HfSi4C5 [R3m, #160]; GFN1-xTB (tight binding); cell volume per atom: 12.3 Å^3/atom
MgCdTe2 [Pmn21]; SevenNet-0+D3(BJ) (machine-learned potential); cell volume per atom: 33.8 Å^3/atom
HfV2WO10 [P4, #75], under 7.5 GPa pressure; GGA-PBEsol; cell volume per atom: 11.8 Å^3/atom
La2Cu2O5 [Pbam], +1.6% biaxial strain in the (100) plane; r²SCAN; cell volume per atom: 12.6 Å^3/atom; vs experiment: unstrained La2Cu2O5 (Pbam): volume 12.52 Å³/atom (296 K, diffraction)